Task: estimate the r²SCAN result for chromium orthoniobate (C2/m).
Answer: density 4.64 g cm⁻³, E_hull (compound itself excluded from the hull) -17 meV atom⁻¹ and cohesive energy 6.26 eV/atom

Task: estimate the r2SCAN+rVV10 result for CdZnTe2 (cadmium zinc telluride) (P-4m2).
Answer: lattice contribution to the thermal conductivity along a at room temperature (Boltzmann transport, r2SCAN functional) 5.93 W m-1 K-1, b-axis lattice thermal conductivity at room temperature from the Boltzmann transport equation with r2SCAN 5.93 W m-1 K-1, c-axis lattice thermal conductivity at room temperature from the Boltzmann transport equation with r2SCAN 5.11 W m-1 K-1, Λ at κ_cum/κL = 0.5 (r2SCAN phonon BTE, 300 K) 92.6 nm, lattice contribution to the thermal conductivity at room temperature (directional average, single isotope per element, r2SCAN + BTE) 5.77 W m-1 K-1 and proportion of heat-carrying phonon scattering due to four-phonon interactions in an r2SCAN BTE calculation at room temperature 24.0 %
In experiments on Cd0.5Zn0.5Te (alloy, F-43m), the thermal conductivity is 2.473 W/(m K) (295 K, photopyroelectric diffusivity and effusivity).

Q: What does PBE0 give for Sr3CaHf4O12 (Pm)?
A: The V/N is 13 A^3/atom.

Task: estimate the r2SCAN+rVV10 result for MgZn4S5 (magnesium zinc sulfide) (I-4) (temperature: 300).
Answer: κL along the highest-κ direction at room temperature (r2SCAN, BTE) 21.64 W m-1 K-1, lattice contribution to the thermal conductivity at room temperature (directional average, single isotope per element, r2SCAN + BTE) 22.10 W m-1 K-1, proportion of heat-carrying phonon scattering due to four-phonon interactions in an r2SCAN BTE calculation at room temperature 14.0 %, Λ at κ_cum/κL = 0.5 (r2SCAN phonon BTE, 300 K) 313.7 nm, lattice contribution to the thermal conductivity along a at room temperature (Boltzmann transport, r2SCAN functional) 21.64 W m-1 K-1 and b-axis lattice thermal conductivity at room temperature from the Boltzmann transport equation with r2SCAN 21.64 W m-1 K-1

Task: estimate the r2SCAN+rVV10 result for LiSr2Ge3 (lithium strontium germanide) (Fmmm).
Answer: ħω_p,a 1.66 eV, Drude plasma frequency for E ∥ b 1.15 eV, plasma frequency ωp along c 1.12 eV and maximum plasma frequency over all directions 1.66 eV

Q: What does r2SCAN+DMFT at 600 K with no U on the anions give for NaMnAs (P4/nmm) (double counting: following, bands: r2scan, kelvin: 600, wavelength: 5000)?
A: The R(5000 nm) from DMFT is 24 %, the optical absorption coefficient α at λ = 5000 nm (DMFT) is 0.0 per μm, the photon energy at α = 5 × 10⁴ cm⁻¹ for an insulator in DMFT is 1.5 eV and the DMFT solar absorptance of an insulating film 200 nm thick is 69 %.

Q: What does Boltzmann equation in PET-OMat, on a structure that the potential relaxed and DFT didn't give for Sc4Ga2O (scandium gallium oxide) (Fd-3m) (temperature: 300)?
A: The mean relative phonon linewidth at room temperature (BTE, machine-learning potential) is 7.53 %, the wave-like tunneling fraction of κL at room temperature from the Boltzmann transport equation with a machine learning potential is 26.39 %, the fractional four-phonon scattering rate Γ4/Γ_tot of heat-carrying phonons at room temperature from the Boltzmann transport equation (BTE) using an ML interatomic potential is 7.1 % and the mean free path above which phonons carry half of the heat at room temperature (Boltzmann transport, machine-learned potential) is 13.6 nm.

Task: estimate the PBEsol result for the (11-20) surface of LuHgIn (P63mc).
Answer: work function 4.4 eV

Task: estimate the DD-r2SCANH with spin-orbit coupling result for Mg3Hg2Se5 (I-4m2).
Answer: calculated band gap Eg 1.7 eV

Task: estimate the r2SCAN with spin-orbit coupling result for Cu3VSe2S2 (Cmm2).
Answer: r²SCAN spin-splitting energy ΔE at the CBM 0.000 meV, linear spin-splitting coefficient at the conduction band minimum (r2SCAN) 0.02 eV Å, proportion of Rashba-type spin texture at the CB edge calculated with r²SCAN 0.00 % and valley splitting at the valence band maximum (r2SCAN) 0.000 meV

Q: What does anisotropic Eliashberg theory in r2SCAN give for intermetallic Li3ZnAl2 (P21/m)?
A: The anisotropic Eliashberg Tc (r2SCAN, with any spin-orbit correction) is 0.0 K.

Q: What does r²SCAN give for intermetallic Zr3FeCo8 (P-4m2)?
A: The V/N is 13 A^3/atom.

Task: estimate the r²SCAN result for intermetallic Fe8Co (110) (I4/mmm).
Answer: work function 4.9 eV

Task: estimate the AMSET without the carriers' screening of phonons (r2SCAN's bands fitted to HSE06's, with spin-orbit coupling) result for La3InTe6 (lanthanum indium telluride) (Cmc21).
Answer: relative contribution of polar optical phonons to electron scattering in the pure crystal at 900 K 97 %, n-type power factor anisotropy at 900 K (AMSET, best-axis peak over worst-axis value at the same doping) 5.1, AMSET power factor at 900 K and optimal electron doping along the most favourable axis 10.6 μW/(cm K²), electrical conductivity σ calculated with AMSET for 10¹⁹ cm⁻³ electron doping at 900 K 9 S/cm and electron mobility at n = 10¹⁹ cm⁻³ and 900 K (AMSET) 6 cm²/(V s)

Q: What does HSE06 give for Cu2SnSeS2 (Cc)?
A: The calculated band gap Eg is 0.7 eV.

Q: What does r²SCAN give for intermetallic SrPdAu4 (30-31) (P-6m2)?
A: The γ_surf is 1.0 J/m^2.

Task: estimate the HSE06+D3 result for Sn4TeSe3 (Pm).
Answer: V/N 27 A^3/atom

Q: What does r²SCAN give for intermetallic Hf6CoGa2 (P-62m) (remark: the magnetic order is undecided)?
A: The maximum atomic magnetic moment μ_max is 0.08 μ_B, the μ0M is 0.02 T and the abs(P(EF)) is 13 %.

Task: estimate the HSE06, on the structure from r2SCAN+rVV10 result for Ge4SeS3 (P-1).
Answer: high-frequency dielectric constant (HSE06) 10.77

Task: estimate the r2SCAN+rVV10 result for MgTe (F-43m).
Answer: orientationally averaged coefficient of linear thermal expansion αL at room temperature from fully quasiharmonic r²SCAN calculations 5.4 10⁻⁶/K and r²SCAN fraction of the positive part of CTE(300 K) compensated by modes with γi < 0 43 %

Q: What does r2SCAN's bands fitted to HSE06's (with spin-orbit coupling) give for beta-NaFeO2-type magnesium tin nitride?
A: The energy gap Eg of the band structure used, at the HSE06+SOC level is 2.28 eV.

Q: What does r²SCAN give for Sc2InS (scandium indium sulfide) (R-3m)?
A: The r2SCAN resistivity of a square wire of width 8 nm at room temperature, including any spin-orbit correction is 40.7 uOhm cm, the τ_Drude (300 K, r2SCAN, SOC-corrected where applicable) is 12.2 fs, the phonon-limited resistivity at 77 K from the Ziman formula (r2SCAN, including any spin-orbit correction) is 4.70 uOhm cm, the ωp (r2SCAN + SOC correction, if any) is 3.77 eV, the phonon-limited temperature coefficient of resistivity α (300 K) is 0.366 % per K and the ρ_max/ρ_min over directions (r2SCAN, SOC-corrected where applicable) is 1.52.

Task: estimate the r2SCAN+rVV10 result for the (01-1) surface of Au2SnF8 (gold tin fluoride) (P-1).
Answer: γ_surf 0.2 J/m^2

Q: What does r²SCAN give for KLaTe2 (potassium lanthanum telluride) (R-3m)?
A: The bulk elastic modulus is 27 GPa.